DFT results

Crystal, Symmetry, Case, Method, Volume [Å3/atom], measured
MgCdS2, "Pmn21, orthorhombic", -2.4% uniaxial strain parallel to [001], r2SCAN, 23.9, -
Al5Cu3, "P-6m2, hexagonal", -, EAM (force field), 15.0, -
NbAlO4, "Cmmm, orthorhombic", -, SevenNet-l3i5+D3(BJ) (machine-learned potential), 10.5, -
KN3, "R-3m, rhombohedral", -, AM05, 21.3, KN3 (I4/mcm): volume = 16.62 Å³/atom (diffraction)